Computed values

1. cubic PtZn7 (space group No. 225): DFT-PBEsol mean atomic volume 14 Å³/atom
2. monoclinic Zn2Cd3SeTe4 (space group No. 8): AM05 conduction-band effective mass 0.07 m0
3. monoclinic Rb2Ge2Se5 (space group No. 14): DFT-HSE06 formation energy -0.8 eV per atom
4. rhombohedral YRhH6 (space group No. 166), -3% uniaxial deformation along [0001], cell otherwise fixed: SevenNet-0 (machine-learned potential) E_strained − E_unstrained 3.646 meV/atom, tension-positive uniaxial stress -4.545 GPa
5. Mg3Y2LuN3O3 (space group C2/m), on the lattice of Mg3LuSc2N3O3: DFT-r2SCAN calculated electronic band gap 1.0 eV
6. monoclinic Al3Se2S (space group No. 12), ordered, space group C2/m: PET-MAD-S 1.6 (machine-learned potential) B0 66 GPa
7. tetragonal RuCu4Ag4 (space group No. 139): r²SCAN+rVV10 (remark: doubtful: it includes the strain energy of another functional's geometry) formation energy 0.3 eV per atom
8. orthorhombic Zr2Nb4FeAs2 (space group No. 38): MS0 (remark: doubtful: it includes the strain energy of another functional's geometry) formation energy -0.4 eV per atom
9. Hf2Zr2NbN5 (space group R-3m): PET-OMat-S (machine-learned potential) shear modulus (VRH average) 131.2 GPa, isotropic Young's modulus in the Voigt–Reuss–Hill (VRH) scheme 334.7 GPa, elastic constant C11 410.6 GPa, elastic constant C12 152.8 GPa, elastic constant C13 183.6 GPa, elastic constant C33 374.4 GPa
10. monoclinic MgAg2SiS2TeSe (space group No. 9): PET-OMat-S (machine-learned potential) (remark: without LO-TO splitting) highest-frequency Γ mode without LO–TO splitting 562 1/cm
11. Cu2HfSSe2 (space group C2/m), -1.2% uniaxial strain along [010]: DFT-r2SCAN mean atomic volume 20 Å³/atom
12. MgNi2O4 (space group I41/a), no spin: rSCAN (remark: doubtful: it includes the strain energy of another functional's geometry) ΔE relative to the ferromagnetic (FM) start 455.7 meV per Ni atom
13. tetragonal Sc3Pt2Ag (space group No. 123): DFT-r2SCAN formation energy -1.0 eV per atom
14. hexagonal ZnTe (space group No. 186): PET-MAD-S 1.6 (machine-learned potential) relative total energy (P63/mmc phase taken as zero) -224.0 meV/atom
15. orthorhombic Y2TiNb3Ge4 (space group No. 21): DFT-r2SCAN mean atomic volume 19 Å³/atom
16. hexagonal AgHF2 (space group No. 194), under biaxial strain of +2.4% in the (0001) plane, other dimensions fixed: GLLB-SC calculated direct band gap 4.890 eV
17. trigonal As2Se3 (space group No. 164): DFT (LDA) mean atomic volume 22 Å³/atom [measured: As2Se3 (P21/c): volume 25.93 Å³/atom (diffraction)]
18. rhombohedral Pt3NiTe8 (space group No. 166): r²SCAN+D3(BJ) mean atomic volume 26 Å³/atom
19. monoclinic Ge2TeS3 (space group No. 5), under uniaxial strain of -0.5% in the [010] direction: DFT-PBEsol conduction-band effective mass 0.52 m0
20. rhombohedral Fe3Sn2 (space group No. 166), (0001)-plane biaxial strain: +1.5%: DFT-PBEsol unit-cell edge length a 5.327 angstrom, lattice parameter c 19.27 angstrom, density ρ 8.522 g cm⁻³, mean nearest-neighbour distance 2.575 angstrom, minimum first-shell coordination distance d_min of Fe 2.510 angstrom, longest Fe–neighbour distance in the first coordination sphere 2.799 angstrom [measured: unstrained Fe3Sn2 (rhombohedral, R-3m): a = 5.344, c = 19.845 Å]
21. monoclinic RuCo2Ni (space group No. 8): DFT (LDA) magnetic moment per atom 0.5 Bohr magnetons per atom
22. MgTa4InC2 (space group P-6m2): DFT-HSE06 calculated electronic band gap 0.0 eV
23. trigonal Nb2TiGeC4 (space group No. 156): vdW-DF3-opt2 formation energy 0.1 eV per atom
24. SbInO3 (space group Pnma): GAM calculated electronic band gap 1.7 eV
25. monoclinic MgHg2S3 (space group No. 8), ordered, space group Imm2: WC (remark: doubtful: it includes the strain energy of another functional's geometry) total-energy difference E − E(ordered Cc) -0.231 meV/atom
26. hexagonal LaCdPb (space group No. 186): AM05 (remark: without LO-TO splitting) highest-frequency Γ mode without LO–TO splitting 141 1/cm
27. rhombohedral TaNb2N3 (space group No. 155): DFT-HSE06 elastic constant C44 252.6 GPa, Poisson's ratio (Voigt–Reuss–Hill average) 0.209, aggregate compressional wave velocity VP 8.145 km s⁻¹, transverse elastic wave velocity in the polycrystal 4.938 km s⁻¹, Debye temperature from elastic constants 738.1 K
28. tetragonal Gd2SbO2 (space group No. 139): MACE-MPA-0 (machine-learned potential) formation energy -2.8 eV per atom
29. monoclinic Ni4Sn3In (space group No. 8): DFT-PBEsol formation energy -0.3 eV per atom
30. tetragonal HfTiNbPb (space group No. 99): DFT-HSE06 lowest optical-branch frequency at the BZ center (negative for an imaginary mode) 98.86 1/cm
31. cubic Nb7Ru (space group No. 229): DFT-PBEsol density ρ 9.256 g cm⁻³, mean nearest-neighbour distance 2.797 angstrom, unit-cell edge length a 6.460 angstrom, average Nb-site bond length (8 nearest neighbors) 2.797 angstrom
32. CuAu5Ga2Bi2 (space group P3m1): DFT (LDA) calculated electronic band gap 0.0 eV